| Formula | Space group | Method | Result | observed |
|---|---|---|---|---|
| L12 PtCu₃ | - | r²SCAN | highest mode slope 3.1 cm-1/GPa; highest mode Gruneisen parameter 2.50; least Gruneisen parameter of modes from 50 cm-1 1.9; bulk modulus 190 GPa | - |
| Fe3Co4Ge2 | P-3m1 | r²SCAN | highest mode slope 2.2 cm-1/GPa; highest mode Gruneisen parameter 1.42; least Gruneisen parameter of modes from 50 cm-1 1.4; bulk modulus 182 GPa | - |
| GdTa₇O₁₉ | P6̄c2 | r²SCAN | highest mode slope 4.6 cm-1/GPa; highest mode Gruneisen parameter 0.93; least Gruneisen parameter of modes from 50 cm-1 -2.0; bulk modulus 202 GPa | - |
| CaPd₂P₂ | I4/mmm | r²SCAN | highest mode slope 9.2 cm-1/GPa; highest mode Gruneisen parameter 2.44; least Gruneisen parameter of modes from 50 cm-1 1.64; bulk modulus 121 GPa | - |
| LaNi2Si2 | I4/mmm | r²SCAN | highest mode slope 3.5 cm-1/GPa; highest mode Gruneisen parameter 1.28; least Gruneisen parameter of modes from 50 cm-1 1.09; bulk modulus 121 GPa | - |
| SrSn₄(PO₄)₆ | R3̄ | r²SCAN | highest mode slope 5.3 cm-1/GPa; highest mode Gruneisen parameter 0.28; least Gruneisen parameter of modes from 50 cm-1 -1.6; bulk modulus 65 GPa | - |
| CuFeS2 | I-42d | r²SCAN | highest mode slope 6.5 cm-1/GPa; highest mode Gruneisen parameter 1.51; least Gruneisen parameter of modes from 50 cm-1 -1.1; bulk modulus 84 GPa | bulk modulus 77 GPa (chalcopyrite, tetragonal, 300 K, high-pressure powder neutron diffraction) |
| rock salt TaN | - | r²SCAN | highest mode slope 3.7 cm-1/GPa; highest mode Gruneisen parameter 3.30; least Gruneisen parameter of modes from 50 cm-1 3.3; bulk modulus 352 GPa | TaN (phase not stated): bulk modulus 288 GPa |
| monoclinic Nb₆C₅ | - | r²SCAN | highest mode slope 1.5 cm-1/GPa; highest mode Gruneisen parameter 0.54; least Gruneisen parameter of modes from 50 cm-1 0.54; bulk modulus 248 GPa | - |
| ScCoB4 | Pbam | r²SCAN | highest mode slope 5.3 cm-1/GPa; highest mode Gruneisen parameter 1.23; least Gruneisen parameter of modes from 50 cm-1 0.63; bulk modulus 232 GPa | - |
| Ni₂SbTe₂ | P6₃/mmc | r²SCAN+rVV10 | highest mode slope 3.0 cm-1/GPa; highest mode Gruneisen parameter 0.56; least Gruneisen parameter of modes from 50 cm-1 0.29; bulk modulus 42 GPa | - |
| LaRh₃B₂ | P6/mmm | r²SCAN | highest mode slope 6.0 cm-1/GPa; highest mode Gruneisen parameter 2.29; least Gruneisen parameter of modes from 50 cm-1 1.0; bulk modulus 209 GPa | - |
| BaTiO₃ | C222₁ | r²SCAN | highest mode slope 5.0 cm-1/GPa; highest mode Gruneisen parameter 0.76; bulk modulus 121 GPa | BaTiO3 (tetragonal perovskite, P4mm): bulk modulus 124.6 GPa (290 K, high-pressure neutron powder diffraction) |
| Gd₄Zr₃O₁₂ | P1̄ | r²SCAN | highest mode slope 4.2 cm-1/GPa; highest mode Gruneisen parameter 0.99; least Gruneisen parameter of modes from 50 cm-1 -0.5; bulk modulus 165 GPa | - |
| Sb₄Te₃ | R3̄m | r²SCAN+rVV10 | highest mode slope -0.9 cm-1/GPa; highest mode Gruneisen parameter -0.16; least Gruneisen parameter of modes from 50 cm-1 -0.3; bulk modulus 32 GPa | - |
| double perovskite Ba₂ScSbO₆ | - | r²SCAN | highest mode slope 7.4 cm-1/GPa; highest mode Gruneisen parameter 1.52; least Gruneisen parameter of modes from 50 cm-1 0.7; bulk modulus 154 GPa | - |
| Mg₃Mn₂Al₁₈ | Fd3̄m | r²SCAN | highest mode slope 7.6 cm-1/GPa; highest mode Gruneisen parameter 1.54; least Gruneisen parameter of modes from 50 cm-1 0.5; bulk modulus 80 GPa | - |
| Ti₂NbC | C2/m | r²SCAN | highest mode slope 2.9 cm-1/GPa; highest mode Gruneisen parameter 0.71; least Gruneisen parameter of modes from 50 cm-1 0.3; bulk modulus 157 GPa | - |
| CoAl₂Si₂ | C2/m | r²SCAN | highest mode slope 4.9 cm-1/GPa; highest mode Gruneisen parameter 1.48; least Gruneisen parameter of modes from 50 cm-1 1.2; bulk modulus 133 GPa | - |
| Gd6BiO12 | R-3 | r²SCAN | highest mode slope 6.1 cm-1/GPa; highest mode Gruneisen parameter 1.45; least Gruneisen parameter of modes from 50 cm-1 1.0; bulk modulus 147 GPa | - |
| SrMgIn3 | I-4m2 | r²SCAN | highest mode slope 8.1 cm-1/GPa; highest mode Gruneisen parameter 1.67; least Gruneisen parameter of modes from 50 cm-1 1.3; bulk modulus 42 GPa | - |
| MgCdTe2 | I-42d | r²SCAN+rVV10 | highest mode slope 9.9 cm-1/GPa; highest mode Gruneisen parameter 1.52; least Gruneisen parameter of modes from 50 cm-1 -1.2; bulk modulus 40 GPa | - |
| chalcopyrite ZnSnAs₂ | - | r²SCAN+rVV10 | highest mode slope 6.6 cm-1/GPa; highest mode Gruneisen parameter 1.78; least Gruneisen parameter of modes from 50 cm-1 -1.7; bulk modulus 65 GPa | - |
| MnPdAs | P-62m | r²SCAN | highest mode slope 3.8 cm-1/GPa; highest mode Gruneisen parameter 2.02; least Gruneisen parameter of modes from 50 cm-1 1.2; bulk modulus 119 GPa | - |